According to MACE-MPA-0 (machine-learned potential), gallium aluminum oxide (GaAlO₃) (R32, #155) (R32 atomic arrangement with 88% mixed pairs) has a formation energy from the elements of -2.6 eV atom⁻¹.
At the DFT (PBEsol) level, ordered Hf₁.₅Ti₁.₅N₂ (R32, #155) (under 4 GPa) shows a density of states within about 0.2 eV of the Fermi energy of 0.398 states/eV per atom.
According to PET-OMAD-S (machine-learned potential), B2 LaZn (biaxially strained by -3% in the (111) plane) has a lowest Γ-point phonon frequency excluding acoustic modes (imaginary reported as negative) of 110.4 cm⁻¹.
At the DFT (PBE) level, a sheet of As4P3Br3 (+2.4% uniaxial strain along a shortest lattice vector) (remark: doubtful) shows an electron affinity (EA) of 4.7 eV.
According to DFT (r2SCAN), cesium tin sulfide (Cs₄SnS₄) (P4̄3m, #215) has a calculated band gap of 2.9 eV.
According to DFT (PBE), gallium aluminum nitride (GaAl₂N₃) (Pm, #6) has a minimum distance from N to its nearest neighbors of 1.898 angstrom and a first-shell N bond distance (max.) of 1.972 angstrom.
At the MACE-MPA-0 (machine-learned potential) level, iron platinum boride (FePtB) (Fmmm, #69) (remark: without LO-TO splitting) shows a maximum zone-center phonon frequency (no LO-TO splitting) of 515 cm⁻¹.
According to MEAM (force field), dhcp Al (P63/mmc) (+1% biaxial strain in the (0001) plane) has a lowest Γ-point phonon frequency excluding acoustic modes (imaginary reported as negative) of 95.06 cm⁻¹.
At the vdW-DF-C09 level, Si₂GeO₆ (C2, #5) (biaxially strained by +0.8% in the (001) plane) (remark: doubtful) shows a hole conductivity effective mass (directional harmonic mean) of 3.412 m₀.
At the MACE-MPA-0+D3(BJ) (machine-learned potential) level, BiSb₃SeTe₅ (Cm, #8) (biaxially strained by +2.4% in the (100) plane) shows a strain energy of 5.803 meV/atom and an avg. in-plane stress (+ = tension) of 1.200 GPa.
According to DFT (PBEsol), lithium iron fluoride (LiFeF₄) (Cmmm, #65) (remark: not the ground state) has a magnetic moment per atom of 0.8 μ_B/atom.
According to HSE06@PBE, Al₃B₅N₈ (Pmm2, #25) (under 1.5 GPa) (remark: doubtful: the step to a band edge, which was taken from another method's bands, may not hold here) has a calculated band gap of 4.9 eV.
At the DFT (PBEsol) level, yttrium scandium aluminum nitride (YScAl₄N₆) (Cm, #8) shows a conduction-band effective mass of 0.76 m₀.
At the DFT (PBE) level, the Ni-Cu-Al compound NiCu₃Al (R3m, #160) (in the unit cell of AgCu₃Al) shows a density of states within about 0.2 eV of the Fermi energy of 0.578 states/eV per atom, a near-E_F spin polarization of -28.52 %, a largest single-site spin moment (m_max) of 0.348 Bohr magnetons, a direction-averaged Drude plasma frequency of 5.582 eV, a basal-plane Drude plasma energy ħω_p of 5.739 eV and a Drude plasma frequency for light polarized along c of 5.255 eV.
According to HSE06@PBE, β-Si₃N₄ (P6₃/m, #176) (under 3 GPa) has a calculated E_g^dir of 6.077 eV. As measured, Si3N4 (cubic spinel, Fd-3m) at ambient pressure has a band gap of 4.8 eV (powder, soft X-ray absorption and emission spectroscopy).
At the DFT (r2SCAN) level, tungsten titanium sulfide (WTiS₄) (Imma, #74) (under 5 GPa) shows a cell length a of 6.525 angstrom, a cell length b of 6.832 angstrom, a c of 9.412 angstrom, a crystal density of 5.698 g cm⁻³, an avg. NN distance r_NN of 2.397 angstrom and a minimum distance from S to its nearest neighbors of 2.394 angstrom.
According to WC, Ti2CrN3 (Immm) has a magnetic moment per atom of 0.3 μ_B/atom.
According to DFT (PBE), ordered GaAs₀.₇₅Sb₀.₂₅ (Cm, #8) (biaxially strained by +1.5% in the (001) plane) has a calculated band gap of 0.0 eV. Measurements on GaAs0.75Sb0.25 (alloy, F-43m) find a band gap of 1.08 eV (film, 300 K, photoemission).
At the vdW-DF level, HAsTe₃ (R3̄, #148) (under 2 GPa) shows a density of states within about 0.2 eV of the Fermi energy of 0.550 states/eV per atom.
At the PET-MAD-S 1.6+D3(BJ) (machine-learned potential) level, YSc3Ga2N6 (Pmm2) shows a lowest Γ-point phonon frequency excluding acoustic modes (imaginary reported as negative) of -105.5 cm⁻¹.
At the DFT (PBEsol) level, inverse spinel CdIn₂O₄ (Imma, #74) (biaxially strained by +1.5% in the (001) plane) shows a strain energy of 2.339 meV/atom and an avg. in-plane stress (+ = tension) of 1.894 GPa.
According to DFT (PBE), ordered Cd₀.₅Zn₀.₅S (P4̄m2, #115) (biaxially strained by +0.5% in the (110) plane) has a low-frequency dielectric constant of 10.
At the r2SCAN+D3(BJ)-ATM level, ordered Hf₀.₅Ti₀.₅O₂ (C2/m, #12) (+3% (010) biaxial strain, out-of-plane dimension fixed) shows a calculated E_g^dir of 3.213 eV.
At the DFT (r2SCAN) level, Sr₆CN₂S (P4/mmm, #123) (remark: without LO-TO splitting) shows a maximum zone-center phonon frequency (no LO-TO splitting) of 476 cm⁻¹.